Experimentally, MnGe (B20, P213) has an ordered moment of 1.81 μB (for Mn, neutron powder diffraction). When MnGe [P213] (spins up-up-down-down) is calculated with DFT (LDA), the density of states within about 0.2 eV of the Fermi level is 1.242 states/eV per atom and the largest spin moment on one atom is 0.580 μB. We ran BEEF-vdW on Co₃Ta [P6₃/mmc, #194] and found that its reflectance at 589 nm is 62.78 %, its refractive index at 589 nm is 4.825, its extinction coefficient at 589 nm is 4.234, its refractive index at 193 nm is 1.007 and its extinction coefficient at 193 nm is 2.481. We ran hybrid DFT (HSE06) on InSe₂Y [Cmme, #67] (on the lattice of InYS2) and found that its density of states within about 0.4 eV of the Fermi level is 0.141 states/eV per atom. We ran PET-OMat-S (machine-learned potential) on CrHfPt₆ [P4/mmm, #123] and found that its shear modulus (Hill average) is 90.06 GPa, its Young's modulus (Hill average) is 237.3 GPa, its elastic constant C11 is 295.8 GPa, its elastic constant C12 is 183.4 GPa, its elastic constant C13 is 170.8 GPa and its elastic constant C33 is 307.4 GPa. We ran rev-vdW-DF2 on Ag2MoBr6 [R-3] (+1% uniaxial strain along [11-20]) and found that its volume is 27.0 Å³/atom. We ran TASK on PSeSiTeY₄ [P2/m, #10] and found that its density of states within about 0.4 eV of the Fermi level is 0.242 states/eV per atom. When TiFe4In [F-43m] is calculated with MS-B86bl (remark: doubtful), the formation energy is -0.16 eV/atom. We ran DFT-PBEsol on potassium lutetium sulfide (KLuS₂) [P6₃/mmc, #194] and found that its density is 4.824 g/cm³, its mean distance to the nearest neighbour is 2.794 Å, its lattice constant a is 3.903 Å, its lattice constant c is 14.52 Å and its mean distance from the Lu site to its 6 nearest neighbours is 2.681 Å.